Simulation summary

AlSi2Y2 (space group #71), Ga replacing Si (GaSi), 6.25% Ga by r2SCAN+rVV10 -> N(E) within ~0.4 eV of E_F 0.421 states/eV per atom
K2NbO6Ta (space group #123), neutral Li interstitial (Li_i), 30-atom cell by DFT-PBEsol -> displacement d_max of the most displaced host atom 0.284 Å
InTe (space group #160) by DFT (LDA) -> volume per atom 34 Å³ per atom [observed: InTe (Fm-3m): volume 29.22 Å³/atom (diffraction)]
PtS2 (space group #164), nanosheet, 2 layers by HSEsol -> theoretical VBM–CBM gap 1.4 eV [observed: PtS2 (1T layered, P-3m1): band gap 1.03 eV (few layers, film, 3.8 nm, 77 K, STS)]
PtSSe (space group #11) by rev-vdW-DF2 -> volume per atom 19 Å³ per atom
GeHfO8TiZr (space group #82) by SevenNet-0+D3(BJ) (machine-learned potential) -> volume per atom 11 Å³ per atom
CdSb2Sn (space group #160) by DFT-PBE -> N(E) within ~0.2 eV of E_F 0.239 states/eV per atom, ⟨v_F⟩ 4.314 10⁵ m/s
GaSe, Si replacing Ga (SiGa) in a sheet, 1 in 18 by DFT-PBE (remark: doubtful) -> net spin magnetization integrated over the cell 0.428 μB, largest atomic spin magnetic moment 0.020 μB